compound; space group; case; experiment; functional; remark; result
Ag2Al; P4/nmm; -; -; r2SCAN+rVV10; -; cell volume per atom 16.5 Å3/atom
NdZnAsO; P4/nmm; (101) surface, 3.6 Å film; -; DFT (PBEsol); -; surface energy σ 0.73 J/m²
(0 1 0) AgTlS surface; Pnma; 8.7 Å film; -; r2SCAN meta-GGA; -; surface energy σ 0.40 J/m²
NbW3S5Te3; P3m1; Sb_Te (site 1 of 3), 1 in 12; -; r2SCAN+rVV10; doubtful: the cells may differ in a second way, such as a distortion that only some of them made, so their differences needn't come from the stated change; substitution energy E_sub 1.11 eV
Sc4IrNiCu2; R-3m; Co_Ni, 1 in 4; -; DFT (PBEsol); -; DOS within ~0.4 eV of EF 0.672 states/eV per atom
CsKRhF6; P3m1; -; -; OFR2; -; net spin moment 0.11 Bohr magnetons per atom
Sb6S4Te5; Cm; nanosheet, 1 layer; -; r2SCAN+rVV10+SOC; doubtful; ionization energy 5.21 eV
ordered Y2Si1.5Ge1.5; Cm; -; -; r2SCAN meta-GGA; -; "ρ 5.198 g/cm^3; mean nearest-neighbor separation 2.686 Å; a-axis lattice constant 7.412 Å; lattice parameter b 8.375 Å; unit-cell parameter c 7.413 Å; β angle of the conventional unit cell 114.0 deg"
IrSn2; Fm-3m; substitutional vanadium impurity at the tin site, 1 in 16; -; rev-vdW-DF2; -; DOS within ~0.4 eV of EF 0.443 states/eV per atom
Cd8ZrTi3O16; P2; -; -; r2SCAN meta-GGA; -; CBM effective mass 0.41 m₀
(0 0 1) NdY3S6 surface; P2_1/m; 10.6 Å film; -; DFT (PBEsol); -; ionization energy 4.82 eV
alpha-germanium monotelluride; R3m; Mg_Ge, 1 in 16; -; r2SCAN meta-GGA; -; "a-axis lattice constant 4.194 Å; unit-cell parameter c 10.98 Å; average of the 6 shortest interatomic distances from the doping site 3.025 Å; ΔV/V (per-atom volumes) -0.488 %"
TiSn3S2Se6; -; Te_S (next to 2 Sn and 1 Ti) in a sheet, 25% Te; -; HSEsol; doubtful; ionization energy 6.23 eV
BaAgSi; P2_13; -; -; r2SCAN meta-GGA; -; DOS within ~0.4 eV of EF 0.499 states/eV per atom
HfTi3C2N2; P4mm; -; -; vdW-DF-C09; -; DOS within ~0.2 eV of EF 0.278 states/eV per atom
(1 0 0) YbCuAs2 surface; P4/nmm; 9.7 Å film; -; HSE06 hybrid DFT; -; DOS within ~0.2 eV of EF 0.531 states/eV per atom
Be2Zn5S4Se3; R3m; neutral Zn_i, 56-atom cell; -; r2SCAN+D3(BJ); -; "net μ_spin per cell 0.000 μB; maximum local spin moment 0.000 μB"
LaPd4Zn; Cmmm; neutral V_Zn, 36-atom cell; -; HSE06 hybrid DFT; -; DOS within ~0.4 eV of EF 0.277 states/eV per atom
In6TeS2Se3; P3m1; -; -; rVV10; -; "elastic tensor component C33 38.05 GPa; elastic tensor component C44 10.73 GPa; isotropic Poisson ratio (VRH) 0.285"
Cu2MnSiS4; I-42m; -; -; WC; -; net spin moment 0.62 Bohr magnetons per atom
D024 ZrPt3; P63/mmc; -; formation enthalpy -552 kJ/mol, or -1.43 eV/atom (298 K); r2SCAN meta-GGA; -; heat of formation -1.12 eV atom⁻¹
(0 1 0) Ta2VO6 surface; C2/m; 5.6 Å film; -; TM; doubtful: it includes the strain energy of another functional's geometry; surface energy σ 1.27 J/m²
AlB2-type MgB2; P6/mmm; (10-11) surface, 12.7 Å film; -; r2SCAN+rVV10; -; surface energy σ 2.09 J/m²
Fe2Al3Si; Fd-3m; Co_Si, 1 in 4; -; r2SCAN meta-GGA; doubtful; "a-axis lattice constant 10.76 Å; average of the 12 shortest interatomic distances from the doping site 2.538 Å; ΔV/V (per-atom volumes) 2.609 %"
(11-20) lead metastannate surface; R-3; 8.2 Å film; bulk PbSnO3 (Fd-3m): band gap 2.8 eV (powder, UV-vis diffuse reflectance); HSE06 hybrid DFT; -; calculated smallest valence-to-conduction band gap at the same k-point 4.163 eV
HfZrS3Se; C2/m; sheet, 1 layer; -; r2SCAN+D3(BJ); -; "mean nearest-neighbor separation 2.568 Å; distance between the outermost atomic planes 3.045 Å; a-axis lattice constant 3.686 Å; lattice parameter b 6.383 Å"
MgZn2O3; I4/mmm; In_Zn, 1 in 10; -; r2SCAN meta-GGA; -; "a-axis lattice constant 3.041 Å; unit-cell parameter c 12.95 Å; average of the 6 shortest interatomic distances from the doping site 2.190 Å; ΔV/V (per-atom volumes) 4.089 %"
(1 0 0) AuSnSb2 surface; Cmmm; 5.9 Å film; -; DFT (PBEsol); -; surface energy σ 0.37 J/m²
Sr2ScAg4Ge3; P-4m2; -; -; DFT (PBEsol); -; DOS within ~0.4 eV of EF 0.462 states/eV per atom
YGa2AlN4; Pmm2; neutral Y_Ga, 32-atom cell; -; HSE06 hybrid DFT; -; "average displacement of first-nearest-neighbor atoms away from the defect site 0.223 Å; largest host-atom relaxation distance 0.312 Å"
BaMg2Au; Cmcm; (001) surface, 16.8 Å film; -; r2SCAN meta-GGA; -; "mean nearest-neighbor separation 2.934 Å; extent of the slab's atomic coordinates along the surface normal 15.50 Å; minimum interatomic distance 2.760 Å"
Ti2TaMo3; P3m1; -; -; HSEsol; -; calculated VBM–CBM gap 0.00 eV